First-principles data

hafnium tin carbide MAX phase (space group P6₃/mmc) by r2SCAN+rVV10 -> E_form -0.9 eV atom⁻¹
GaAsO4 (space group P6222) by r2SCAN -> E_form -1.6 eV atom⁻¹; vs observed: GaAsO4 (P3121): formation enthalpy -240.6 kcal/mol (298 K)
chalcopyrite magnesium silicon arsenide (space group I4̄2d) by r2SCAN -> E_form -0.4 eV atom⁻¹
Y4In2O (space group I4/mmm) by r2SCAN -> E_form -1.3 eV atom⁻¹
Ni2Si (space group Pnma) by r2SCAN -> E_form -0.5 eV atom⁻¹; vs observed: formation enthalpy -141 kJ/mol (thermochemical value of Oelsen and Samson-Himmelstjerna)
sodium selenite (Na₂SeO₃) (space group P2₁/c) by r2SCAN+rVV10 -> E_form -1.6 eV atom⁻¹; vs observed: formation enthalpy -958.6 kJ/mol (298 K)
Ba2InSbO6 (space group Fm-3m) by r2SCAN -> E_form -2.4 eV atom⁻¹
LaInO (space group P4/nmm) by r2SCAN -> E_form -2.3 eV atom⁻¹